Calculated properties

formula	symmetry	case	functional	remark	formation energy [eV per atom]	expt.
GdIn₃ intermetallic	Pm3̄m	-	revPBE	-	-0.4	-
manganese niobium oxide (Mn₄Nb₂O₉)	P3̄c1	-	BLYP	-	-2.1	-
rubidium gold iodide (RbAuI₃)	C2/m	-	vdW-DF2	-	-0.7	-
pyrite-type MnTe₂	Pa3̄	-	r2SCAN, corrected for spin-orbit coupling	-	-0.4	formation enthalpy = -30 kcal/mol (298 K)
BiTeCl	P6₃mc	-	DFT (r2SCAN)	-	-0.7	formation enthalpy = -165 kJ/mol (give or take 0.023, at 298 K, from vapour pressures)
Na₂SO₃	P3̄	on the r2SCAN structure	RPA	-	-1.9	formation enthalpy = -1100.8 kJ/mol (298 K)
Nd10OSe14	I41/acd	-	optB88-vdW	-	-2.1	-
NaCl-type UN	-	-	DFT-PBE	-	-1.3	formation enthalpy = -1.497 eV per atom (give or take 0.061, by oxide melt solution calorimetry)
calcite-type FeBO₃	-	-	r2SCAN+rVV10	-	-2.2	-
Heusler Co₂TiAl	-	-	RPBE	-	-0.6	formation enthalpy = -220 kJ/mol (powder, 298 K, high-temperature direct synthesis calorimetry)
beta-GaS	-	-	vdW-DF3-opt2	-	-0.7	formation enthalpy = -46.4 kcal/mol (298 K, combustion calorimetry)
LiCuVO4	Imma	-	DFT-PBE	-	-1.8	-
calcium aluminum oxide (Ca₁₂Al₁₄O₃₃)	I4̄	-	DFT (r2SCAN)	-	-3.3	Ca12Al14O33 (I-43d): formation enthalpy = -19374 kJ/mol (298 K)
zirconium chloride (ZrCl₃)	P6₃/mcm	-	r2SCANh	-	-2.1	ZrCl3 (phase not stated): formation enthalpy = -179 kcal/mol (single crystal, 298.15 K)
wurtzite CdS	P63mc	-	MS2	-	-0.6	formation enthalpy = -161.9 kJ/mol (hexagonal)
L12 Mn₃Ir	Pm3̄m	-	BEEF-vdW, with its ensemble's spread	-	-0.2	-
molybdenum iodide (MoI₂)	Cmce	-	revTPSS	it relaxed far from the starting structure	-0.4	formation enthalpy = -105 kJ/mol
trigonal CsNO₃	-	-	PBE+D3	-	-1.1	formation enthalpy = -506 kJ/mol (298 K)
La₁₀OSe₁₄	I4₁/acd	-	revTPSS	-	-2.3	-
bismuth cadmium sulfide (Bi₂CdS₄)	C2/m	-	SCAN	-	-0.4	-
Hg₃AsS₄Br	P6₃mc	-	DFT (r2SCAN)	-	-0.3	-
LaPd2As2	I4/mmm	-	BEEF-vdW	-	-0.9	-
NiPS₃	C2/m	-	optB88-vdW	-	-0.3	-
zinc tungsten oxide (ZnWO₄)	P2/c	-	DFT-PBEsol	-	-2.0	formation enthalpy = -1273.8 kJ/mol (monoclinic, 298 K)
BiPS₄	Ibca	-	DFT (r2SCAN)	-	-0.4	-
antifluorite Mg₂Si	-	-	PBE0	-	-0.2	formation enthalpy = -67 kJ/mol
zinc-blende CuCl	F-43m	-	rev-vdW-DF2	-	-0.5	formation enthalpy = -137.2 kJ/mol
alpha-MnSO₄	-	-	PBE0	-	-1.7	formation enthalpy = -254.6 kcal/mol (298 K, evaluated from literature data)
HgCdSBr	Cmmm	-	hybrid DFT (HSE06)	-	-0.3	-
olivine-type Cd₂GeO₄	Pnma	-	DFT (LDA)	-	-1.6	-
AlB2-type ErSi₂	-	-	DFT-PBE	-	-0.5	-
B2 TiRu	Pm3̄m	-	DFT-PBE	-	-0.8	formation enthalpy = -154 kJ/mol, or -0.798 eV per atom (by calorimetry)